Computed values

crystal  space group  case  theory  remark  result  expt.
CaHfSb  P4/nmm  -  PBEsol  -  volume per atom 25.4 Å³ per atom  -
TiSnPtSe6  P3m1  +3.6% biaxial strain in the (0001) plane  SCAN+rVV10  -  volume per atom 24.0 Å³ per atom  -
BeCdZn2Te4  Cm  -  DD-RSH-CAM  -  calculated minimum vertical band gap 2.554 eV  -
wurtzite BP  -  -1% (0001) biaxial strain  r2SCAN  -  volume per atom 11.4 Å³ per atom  unstrained BP (F-43m): volume = 11.77 Å³/atom (diffraction)
Sc2InGaN4  P3m1  [0001] axis strained uniaxially by +1.6%  vdW-DF-C09  -  calculated Eg 1.39 eV  -
In4AlGaP2As4  Cm  +0.75% (001) biaxial strain  r2SCAN  -  volume per atom 25.9 Å³ per atom  -
cinnabar-type HgSe  P3_221  +1.5% (11-20) biaxial strain  HSE06+D3(BJ)  without LO-TO splitting  highest-frequency Γ mode without LO–TO splitting 226 cm-1  unstrained HgSe (F-43m): highest zone-centre phonon = 133 cm⁻¹ (90 K, Raman scattering)
SnAgGe  F-43m  on the lattice of SnPtGe  HSE06  -  calculated Eg 0.00 eV  -
Ti3Cu  Immm  -  PET-OMat-S (machine-learned potential)  -  formation enthalpy 0.00 eV per atom  -
Li2SrSnTe3Se  Cm  -  r2SCAN  -  volume per atom 30.8 Å³ per atom  -
AgCuNi2O4  P-6m2  -  HSE06  -  net spin moment 0.25 μ_B/atom  -
Na2LiTl2Br5  C2/m  -  r2SCAN  -  harmonic average of the effective mass of holes over crystal directions 0.900 m_0; maximum zone-centre vibrational frequency of the computational cell 211.7 cm-1  -